[DFT (PBE)] Hf2TiSiO8 (I-4m2): atomic volume = 12 Å^3/atom
[PBE+D3(BJ)] MoReS2Te2 (Pm): atomic volume = 21 Å^3/atom
[DFT (PBE)] PdCu5 (C2/m): atomic volume = 13 Å^3/atom
[CHGNet 0.3.0 (machine-learned potential)] ordered Hf0.4Ti0.6N (R-3m), -1% isotropic strain within the (0001) plane: atomic volume = 10 Å^3/atom
[PBE+U] GdNi9Si2 (I41/amd): atomic volume = 12 Å^3/atom
[rev-vdW-DF2] SnReS4 (P2/m), pressurized to 2 GPa: atomic volume = 19 Å^3/atom
[DFT (PBEsol)] rhombohedral BaTiO3 (R3m), -3% uniaxial strain along [0001]: atomic volume = 13 Å^3/atom; vs observed: unstrained BaTiO3 (R3m): volume 12.85 Å³/atom (diffraction)
[r2SCAN meta-GGA] antifluorite lithium selenide, +0.5% isotropic strain within the (110) plane: atomic volume = 18 Å^3/atom; vs observed: unstrained Li2Se (Fm-3m): volume 18.05 Å³/atom (diffraction)
[PET-OMat-S+D3(BJ) (machine-learned potential)] Ga2Al2BP5 (R3m), -4.5% [11-20] uniaxial strain: atomic volume = 18 Å^3/atom
[DFT (PBE)] Sr2VTaO6 (P4/mmm): atomic volume = 13 Å^3/atom
[DFT (PBEsol)] Al3P2As (P3m1), -1% [0001] uniaxial strain: atomic volume = 21 Å^3/atom
[PET-OMat-S (machine-learned potential)] La2NiLiSb4 (P-4m2): atomic volume = 25 Å^3/atom